DFT results

- GaAlAsSb [R3m]: DFT-PBE (remark: without LO-TO splitting) highest zone-center phonon 345 cm⁻¹
- LuAl3O6 [R3]: DFT-PBE bulk modulus 188 GPa
- Ga2AlBN4 [P3m1], 4 GPa: DFT-PBEsol calculated band gap 3.1 eV
- HfZrO4 [P-4m2], uniaxial strain ε = +1% along [110]: SCAN electron effective mass 0.89 electron masses
- Hf4CN3 [C2/m], (001)-plane biaxial strain: +1.5%: DFT-PBE longest distance from C to its first shell of neighbours 2.289 Å, strain normal to the (001) plane -0.825 %
- Zr2TiGeO8 [Cm], +3% biaxial strain in the (100) plane, other dimensions held: PET-OMAD-S (machine-learned potential) energy relative to the unstrained cell 21.77 meV/atom, mean in-plane stress, positive in tension 8.210 GPa
- Mg3InGaO6 [R3m]: DFT-PBEsol lattice constant a 3.327 Å, lattice constant c 40.64 Å, density 4.520 g/cm³, mean distance to the nearest neighbour 1.973 Å
- Ca3Mn2O7 [Cmcm], -3.6% biaxial strain in the (001) plane: B3LYP calculated band gap 2.1 eV; vs experimental value: unstrained Ca3Mn2O7 (Cmc21): band gap 1.29 eV (polycrystal, 295 K, diffuse reflectance)
- cubic perovskite CsSrF3: GW (G₀W₀@PBE) calculated smallest direct gap 9.563 eV
- Ge2Si [I-4m2], (001)-plane biaxial strain: +2%, cell clamped out of plane: Tersoff (force field) lowest optical phonon at the zone centre (negative if imaginary) 133.7 cm⁻¹
- In5PAs4 [R3m]: PBE0 calculated band gap 1.2 eV
- ZrTi7Si8 [Pmmm]: DFT (LDA) density of states within about 0.4 eV of the Fermi level 0.574 states/eV per atom